{"formula": "ZrIrAl", "sg": "P-62m", "xc": "r²SCAN", "cell volume per atom [Å3/atom]": 17}
{"formula": "Y3AsSe2", "sg": "Immm", "xc": "r²SCAN+rVV10", "cell volume per atom [Å3/atom]": 24}
{"formula": "Th3RuTe2", "sg": "P4/mmm", "xc": "r²SCAN+rVV10", "cell volume per atom [Å3/atom]": 26}
{"formula": "Ta5Ru", "sg": "C2/m", "xc": "r²SCAN", "cell volume per atom [Å3/atom]": 17}
{"formula": "thortveitite-type Ca2As2O7", "sg": "C2/m", "xc": "r²SCAN", "cell volume per atom [Å3/atom]": 14}
{"formula": "Mn2Pd6Cu", "sg": "P42/mnm", "xc": "r²SCAN", "cell volume per atom [Å3/atom]": 14}
{"formula": "Ag2HgF5", "sg": "C2/c", "xc": "r²SCAN", "cell volume per atom [Å3/atom]": 15}
{"formula": "Mg2ZnS3", "sg": "Cmc21", "xc": "r²SCAN", "cell volume per atom [Å3/atom]": 22}
{"formula": "Mg3Ta2O8", "sg": "C2/c", "xc": "HSE", "cell volume per atom [Å3/atom]": 12}
{"formula": "CuNi2O4", "sg": "I41/amd", "xc": "r²SCAN", "cell volume per atom [Å3/atom]": 10}
{"formula": "Na2SO3", "sg": "P-3", "xc": "HSE", "cell volume per atom [Å3/atom]": 13, "expt.": "volume = 13.10 Å³/atom (diffraction)"}
{"formula": "PrCu2Ge2", "sg": "I4/mmm", "xc": "r²SCAN", "cell volume per atom [Å3/atom]": 18}